Simulation summary

Task: estimate the GGA-PBEsol result for SrCeH4 [P4/mmm].
Answer: net magnetic moment μ 0.00 μ_B/atom

Q: What does r²SCAN give for the (30-32) surface of ScCrTeO6 [P321]?
A: The ionisation energy is 5.66 eV.

Q: What does r²SCAN give for double perovskite NbScCa2O6?
A: The mass per unit volume is 4.28 g cm⁻³, the energy above the lowest-energy combination of other phases is -24 meV/atom and the cohesion energy is 6.58 eV atom⁻¹.

Q: What does r2SCAN+rVV10 give for the orthorhombic La3SbN2(010) surface [Pmmn]?
A: The surface formation energy is 0.90 J/m^2.

Q: What does r²SCAN give for rhombohedral Y2CaO [R-3m]?
A: The max. atomic moment is 0.13 Bohr magnetons, the saturation magnetization is 0.00 T, the absolute value of the spin polarization at EF is 0.00 % and the min(E_non-FM) − EFM is -62 meV per magnetic atom.

Q: What does r²SCAN give for Ba3PbCl8 [Pm]?
A: The net magnetic moment μ is 0.00 μ_B/atom.

Task: estimate the r²SCAN result for monoclinic Na4Li5B3O9 [C2/c].
Answer: B0 70 GPa

Q: What does r²SCAN give for cubic AlNi6Mn [Fm-3m]?
A: The net magnetic moment μ is 0.78 μ_B/atom.
Measurements on Mn0.5Al0.5Ni3 (alloy, Pm-3m) find a saturation moment per atom of 0.465 μB (Spontaneous magnetisation extrapolated to 0 K).